Compound & Symmetry & lab value & Method & Spin moment of copper [Bohr magnetons] \\
\hline
CuCd(SeO$_3$)$_2$ & P2$_1$/c & - & LAK & 0.71 \\
monoclinic CuF2 & P21/c & ordered moment = 0.75 μB (for Cu, at 1.9 K, by neutron diffraction, on a powder) & PBE+D3 & 0.62 \\